First-principles data

Compound  Space group  System  expt.  Method  Remark  Result
TaAlCa2O6  P2_1/c, monoclinic  -  -  HSE06+D3  -  lattice constant a 5.314 Å; lattice constant b 5.379 Å; lattice constant c 9.217 Å; cell angle β 125.06 degrees
rock-salt RbI  Fm-3m  -  C44 2.92 GPa (NaCl structure, single crystal, 4.2 K, adiabatic)  RPBE  -  elastic constant C33 15.1 GPa; elastic constant C44 3.2 GPa; elastic constant C66 3.2 GPa
CrF3  R-3c, rhombohedral  -  -  r²SCANh  -  theoretical band gap 4.60 eV
rutile MnF2  -  -  -  B3LYP  the highest of several in any direction  LO phonon at Γ 476 cm⁻¹
calcite-type GaBO3  R-3c, rhombohedral  structure relaxed at the r²SCAN level  -  PBE0  -  theoretical least direct gap 7.01 eV
rock-salt LaSb  Fm-3m  -  formation enthalpy -261.1 kJ/mol (300 K, direct-reaction isoperibol calorimetry)  HSE06, corrected for spin-orbit coupling  -  energy of formation -1.52 eV per atom
InCsCl3  I4/m, tetragonal  -  optical gap 2.9 eV (charge-ordered distorted double perovskite, 300 K, optical absorbance in diamond anvil cell)  vdW-DF-cx  -  theoretical band gap 1.79 eV
δ-PbCsI3  Pnma, orthorhombic  -  -  HSE06, corrected for spin-orbit coupling  -  theoretical least direct gap 2.58 eV
MgBaF4  Cmc2_1, orthorhombic  -  bulk modulus 60.65 GPa (orthorhombic, 293 K, adiabatic, Hill average of measured single-crystal constants, ultrasonic pulse)  revPBE+D3, Reuss's bound, as under hydrostatic pressure  -  bulk modulus 52 GPa
CuSiO3·H2O  R-3  -  a = 14.61, c = 7.8 Å (dioptase (phenacite type))  revPBE  -  lattice constant a 14.902 Å; lattice constant c 7.932 Å
rock salt RbF  -  -  highest zone-centre phonon 156 cm⁻¹ (far-infrared reflection)  HSE  without LO-TO splitting  top optical phonon 140 cm⁻¹
Ba2B10O17  P-1, triclinic  structure relaxed at the r²SCAN level  -  B3LYP  it relaxed far from the starting structure  theoretical band gap 7.95 eV
B4C  Cm, monoclinic  structure relaxed at the r²SCAN level  B4C (rhombohedral, R-3m): band gap 2.1 eV (298 K, listed as direct)  QSGW with the vertex  -  theoretical least direct gap 4.49 eV
Ba4Ga4SnSe12  P-421c  -  -  BLYP  -  energy of formation -1.21 eV per atom
MnPSe3  R-3  on the r2SCAN+rVV10 structure  optical gap 2.5 eV  r²SCAN0  -  theoretical least direct gap 3.43 eV
TmZn  Pm-3m  -  C44 52.2 GPa (300 K)  rVV10  -  elastic constant C33 94.4 GPa; elastic constant C44 45.7 GPa; elastic constant C66 45.7 GPa
Ga5Dy3O12 garnet  -  -  -  revPBE  -  electronic permittivity 4.18
wurtzite CdS  P6_3mc, hexagonal  -  volume 25.12 Å³/atom (diffraction)  r²SCANh  -  volume 25.3 Å³ per atom
gamma-CuTi-type AgZr  -  -  -  revTPSS  -  energy of formation -0.14 eV per atom
Fe2MgO4  Imma, orthorhombic  -  Fe2MgO4 (spinel, Fd-3m): static permittivity 8.5 (microwave ferrite material)  B3LYP  -  static permittivity 17.1
elpasolite FeNaCs2Cl6  -  structure optimized with r2SCAN+rVV10+U  optical gap 2.48 eV (at 90 K, by optical absorption, on a single crystal)  HSE  -  theoretical band gap 3.14 eV
Al2NiY  Cmcm, orthorhombic  -  -  rVV10  -  lattice constant a 4.070 Å; lattice constant b 10.290 Å; lattice constant c 6.877 Å
Tl3VS4  I-43m  on the r2SCAN+rVV10 structure  optical gap 1.8 eV (optical transmittance edge)  HISS  -  theoretical least direct gap 3.02 eV
orthorhombic YF3  Pnma  -  formation enthalpy -1718.8 kJ/mol, or -4.4535 eV/atom (298 K)  r²SCAN  -  energy of formation -4.49 eV per atom
C11b MoSi2  -  -  shear modulus 164.8 GPa (tetragonal, about 95% dense, 5.991 g/cc), Young's modulus 400 GPa (298 K), Poisson's ratio 0.165 (tetragonal, about 95% dense, 5.991 g/cc), C11 417 GPa, C12 115 GPa (C11b, single crystal, 0 K values), C13 83.8 GPa  GGA-PBE  -  isotropic shear modulus 180 GPa; isotropic Young's modulus 418 GPa; isotropic Poisson's ratio 0.161; elastic constant C11 394 GPa; elastic constant C12 112 GPa; elastic constant C13 88.5 GPa
C14 Mn2Hf  P6_3/mmc, hexagonal  -  a = 5.007, c = 8.237 Å (MgZn2 type (C14))  rev-vdW-DF2  -  lattice constant a 4.859 Å; lattice constant c 8.082 Å
NdB4  P4/mbm  -  a = 7.219, c = 4.102 Å (tetragonal)  revTPSS  -  lattice constant a 7.199 Å; lattice constant c 4.092 Å
A15 V3Ge  Pm-3n  -  volume 13.69 Å³/atom (diffraction)  LDA  -  volume 12.6 Å³ per atom
BaMnO3  P63mc  -  BaMnO3 (P63/mmc): volume 13.03 Å³/atom (diffraction)  GGA-PBE  -  volume 13.9 Å³ per atom
NiMn  P4/mmm, tetragonal  -  NiMn (ordered, alternate (001) Ni and Mn layers): ordered moment 4 μB (for Mn, neutron diffraction)  HSE  -  spin moment of Mn 4.00 μB; spin moment of Ni 1.10 μB
CsCl-type PdLu  -  -  volume 19.91 Å³/atom (diffraction)  r²SCAN  -  volume 20.1 Å³ per atom
kagome Sn2Fe3  R-3m, rhombohedral  -  -  r²SCAN, corrected for spin-orbit coupling  -  energy of formation 0.07 eV per atom